Calculations on La2SiO4Te (space group Pbcm) with DFT-r2SCAN yield a net magnetic moment μ of 0.00 μB/atom.
With DFT-r2SCAN, we obtain for Ti6NiPd (space group Pm-3) (remark: the magnetic order is undecided) a net magnetic moment μ of 0.00 μB/atom.
With DFT-r2SCAN, we obtain for the (0001) surface of Ti2Ta3W2N8 (space group P63/mmc) a surface energy per unit area of 0.05 J/m².
Calculations on BaAgO2 (space group Pnma) with DFT-r2SCAN yield a rigidity modulus of 34 GPa and an E-modulus of 88 GPa.
Calculations on Cs3LaThSnS6 (space group P6_322) with r²SCAN+rVV10 yield a formation energy per atom of -1.79 eV/atom.
Calculations on the Sr4CeO6(01-12) surface (space group R-3c) with DFT-r2SCAN yield a surface energy per unit area of 0.84 J/m².
In experiments on TaO(PO4) (P21/c), the volume is 14.08 Å³/atom (diffraction). With DFT-r2SCAN, we obtain for TaO(PO4) (space group Cmcm) a V/N of 14.8 A^3/atom.
Calculations on Si2O3Cl2 (space group I-42d) (face: (1 1 0), atoms: as cut) with a search for surface states (r²SCAN+rVV10) yield a calculated energy range of the band gap covered by surface states of 6.33 eV, a calculated extension of filled surface states into the gap from the valence band edge of 1.92 eV and a calculated extent of unoccupied surface states into the band gap of 4.40 eV.
With r²SCAN+rVV10, we obtain for Na4TeO5 (space group P-1) a rigidity modulus of 48 GPa and an E-modulus of 118 GPa.
Calculations on Ga2Al2Si11C11O6 (space group P3m1) with r²SCAN+rVV10 yield a formation energy per atom of -1.00 eV/atom.
With DFT-HSE06, we obtain for LaDyO3 (space group Pnma) (remark: 4f levels left out) a calculated E_g (direct) of 6.31 eV.
Calculations on CsNaLi6Si8O20 (space group P-1) with r²SCAN+rVV10 yield a surface energy weighted by Wulff facet area fractions of 0.56 J/m², a fraction of the Wulff shape covered by the predominant {hkl} family of 61 %, a degree of flatness of the equilibrium particle shape of 3.72, a particle elongation (Gibbs–Wulff construction) of 1.23, an equilibrium crystal shape (ECS) sphericity Ψ of 0.65 and a formation energy of a 5-nanometer particle of -2.731 eV/atom.